Within PET-OMat-S+D3(BJ) (machine-learned potential), a two-dimensional structure of Al₃BP₄ is found to have a mean in-plane Young's modulus of the sheet of 66.62 N/m.
the TaSi₂(001) surface (I4/mmm, tetragonal) (thickness t = 8.2 Å) was studied in r²SCAN, where its density of states within about 0.2 eV of the Fermi level equals 0.361 states/eV per atom.
A two-dimensional structure of ScGeBiTe₄ (R3m, rhombohedral) (1-layer-thick film) was studied in rev-vdW-DF2 (remark: doubtful), where its electron affinity equals 3.86 eV.
Within DFT-LDA, CrV (Pm3̄m, cubic) is found to have a density of states within about 0.4 eV of the Fermi level of 0.884 states/eV per atom, a Drude plasma energy (mean over directions) of 7.564 eV and a resistivity times mean free path, ρλ (mean over directions) of 5.606 10⁻¹⁶ Ω m².
YKF₄ (R3̄m, rhombohedral) was studied in GGA-PBE, where its elastic constant C33 equals 68.69 GPa, its elastic constant C44 equals 25.38 GPa, its Poisson's ratio (Hill average) equals 0.271, its longitudinal speed of sound in a polycrystal equals 4.953 km/s, its transverse speed of sound in a polycrystal equals 2.776 km/s and its elastic Debye temperature equals 361.5 K.
the Co₂Zr₂PSb(112̄0) surface (R3m, rhombohedral) (thickness t = 8.3 Å) was studied in SevenNet-l3i5 (machine-learned potential), where its surface energy equals 1.51 J/m2.
the alpha-CdSO₄(100) surface (Pmn2₁, orthorhombic) (thickness t = 6.6 Å) was studied in HSE06@PBE, where its calculated band gap equals 4.62 eV.
The neutral point defect V_Si (site 6 of 10) in PbSnSi₁₀Ge₁₂ (P1, triclinic) (calculated in a cell of 24 atoms) was studied in r²SCAN, where its calculated gap between filled and empty levels equals 0.000 eV.
Within GGA-PBEsol, Ag₄Br₃Cl (Pm3̄m, cubic) is found to have an energy of formation of -0.39 eV/atom.
Within GGA-PBE, the RuLa₂LiO₆(010) surface (P2₁/c, monoclinic) (thickness t = 11.6 Å) (remark: not the ground state) is found to have a mean distance to the nearest neighbour of 2.030 Å, a distance between the film's outermost nuclei of 10.64 Å and a shortest distance between two atoms of 1.866 Å.
the Fe2P-type Pt₂Ge(101̄0) surface (P6̄2m, hexagonal) (thickness t = 5.9 Å) was studied in GGA-PBE, where its surface energy equals 1.31 J/m2.
NbSe₂ (P6₃/mmc, hexagonal) was studied in GFN1-xTB (tight binding), where its density of states within about 0.4 eV of the Fermi level equals 1.067 states/eV per atom.
MoHfW₂Se₈ (P1, triclinic) was studied in GFN1-xTB (tight binding) (remark: doubtful: it relaxed to a cell whose proportions differ from the given one's by over 8%), where its volume equals 20.2 Å³/atom.
Within GGA-PBEsol, Ru₄Nb₃Ta (Cmmm, orthorhombic) (remark: without LO-TO splitting) is found to have a top optical phonon of 256 cm-1.
The point defect P_Se in HfSSe (P3m1, trigonal) (1 out of 9) was studied in DFT-LDA (remark: doubtful: it includes the strain energy of another functional's geometry), where its substitution energy equals 2.04 eV.
fergusonite YNbO4 (C2/c) was studied in HSE06@PBE, where its calculated band gap equals 5.65 eV. In experiments on it, the optical gap is 4.3 eV (luminescence excitation spectrum).
Within GGA-PBEsol, the L10 CuAu(110) surface (thickness t = 6.1 Å) is found to have a density of states within about 0.2 eV of the Fermi level of 0.328 states/eV per atom.
Within PBE+D3(BJ), a two-dimensional structure of Ga₃InSe₄ (Cm, monoclinic) (1-layer-thick film) is found to have an energy of formation of -0.46 eV/atom.
Within PET-MAD-S 1.6 (machine-learned potential), NbTiC₂ (R3̄m, rhombohedral) is found to have a volume of 10.7 Å³/atom.
The point defect Ta_Nb (site 1 of 2) in MoWNb₂S₈ (P3m1, trigonal) (Ta doping level: 25%) was studied in PBE+D3(BJ) (remark: doubtful), where its lattice constant c equals 23.94 Å.
Ti₃Sr₂BaO₉ (Cmmm, orthorhombic) was studied in GGA-PBE, where its lattice constant a equals 5.617 Å, its lattice constant b equals 16.83 Å and its lattice constant c equals 3.967 Å.
the Zn₅MgO₆(101̄0) surface (P31m, trigonal) (thickness t = 9.9 Å) was studied in MACE-MPA-0 (machine-learned potential), where its surface energy equals 0.93 J/m2.
Within PET-OMAD-S (machine-learned potential), the (11-20) surface of InGaAsSb (P3m1) (4.4 Å film) is found to have a surface energy of 0.34 J/m2.
the Cd₂HgSeTe₂(100) surface (I4̄m2, tetragonal) (thickness t = 6.9 Å) was studied in GGA-PBE, where its surface energy equals 0.20 J/m2.
MgSb₂O₆ (C2/m, monoclinic) was studied in GGA-PBEsol, where its volume equals 12.4 Å³/atom. In the lab, MgSb2O6 (P42/mnm) shows a volume of 10.97 Å³/atom (diffraction).
The (110) surface of rock-salt ZrN (Fm-3m) (11.4 Å film) was studied in GGA-PBE, where its mean distance to the nearest neighbour equals 2.223 Å, its distance between the film's outermost nuclei equals 9.557 Å and its shortest distance between two atoms equals 2.168 Å.
Within r²SCAN, Hf3MoW2N6 (P-62m) is found to have an energy of formation of -0.98 eV/atom.
the WNbSi₄(010) surface (Cmmm, orthorhombic) (thickness t = 12.1 Å) was studied in GGA-PBE, where its mean distance to the nearest neighbour equals 2.572 Å, its distance between the film's outermost nuclei equals 10.41 Å and its shortest distance between two atoms equals 2.540 Å.
the Sc₂LuN₃(101̄0) surface (P3̄m1, trigonal) (thickness t = 11.2 Å) was studied in GGA-PBEsol, where its work function equals 3.61 eV.
The (11-20) surface of CdZnSe2 (R3m) (4.2 Å film) was studied in GGA-PBE, where its calculated smallest direct gap equals 2.089 eV. In the lab, bulk CdZnSe2 (alloy, F-43m) shows a band gap of 2.1 eV (experimental value quoted from Adachi's 2009 compilation).
Within PET-OMat-S+D3(BJ) (machine-learned potential), Cd substituting for Mg in MgZnSnGeO6 (R3) (1 in 4) is found to have a substitution energy of 3.97 eV.
Within GGA-PBEsol, the ZnMgO₂(010) surface (Pmc2₁, orthorhombic) (thickness t = 5.6 Å) is found to have a surface energy of 1.25 J/m2.